Calculated properties

Q: What does HISS+SOC give for the (010) face of SnPb4S4Se (Imm2) (11.8 Å slab)?
A: The VBM depth below vacuum is 4.89 eV.

Task: estimate the HSE result for Sn16Ga2Ag9 (Cm) (well-separated dopants) (remark: doubtful: it includes the strain energy of another functional's geometry).
Answer: pair binding energy (negative = bound) -0.096 eV

Q: What does PET-OMAD-S (machine-learned potential) give for W2ZnMgN4 (Imm2)?
A: The volume per atom is 9.7 Å³/atom.

Task: estimate the MACE-MPA-0 (machine-learned potential) result for AgCuB2Se4 (I-4).
Answer: formation energy per atom -0.08 eV atom⁻¹

Task: estimate the vdW-DF3-opt1 result for Al4ScY (F-43m).
Answer: density of states within about 0.4 eV of the Fermi energy 0.566 states/eV per atom

Task: estimate the SevenNet-0 (machine-learned potential) result for Ru2CsP2 (I4/mmm).
Answer: modulus of rigidity (Hill average) 18.62 GPa, VRH Young's modulus 49.68 GPa, elastic constant C11 112.4 GPa, elastic constant C12 71.74 GPa, elastic constant C13 21.80 GPa and elastic constant C33 52.80 GPa

Q: What does r²SCAN give for PbHfO3 (R-3c)?
A: The calculated E_gap is 3.21 eV.
Experiment gives PbHfO3 (perovskite, Pbam) a band gap of 3.4 eV (optical measurement).

Task: estimate the GGA-PBEsol result for the (110) face of RhYGe (Pnma) (9.1 Å slab).
Answer: electron work function 3.69 eV

Task: estimate the MACE-MPA-0 (machine-learned potential) result for GaAl5Sr (P4mm).
Answer: frequency of the highest optical mode at Γ in the computed cell 345.7 cm⁻¹

Task: estimate the DFT-LDA result for Mg4Pt2Ga3 (C2/m).
Answer: density of states within about 0.2 eV of the Fermi energy 0.256 states/eV per atom

Q: What does r2SCAN+D3(BJ) give for a sheet of Mg2SeI2 (P-3m1) (2-layer)?
A: The VBM depth below vacuum is 6.43 eV.

Q: What does HSE12 give for the (110) face of Au2NiMo (P4mm) (3.9 Å slab) (remark: doubtful: it includes the strain energy of another functional's geometry)?
A: The γ_surf is 1.53 J/m^2.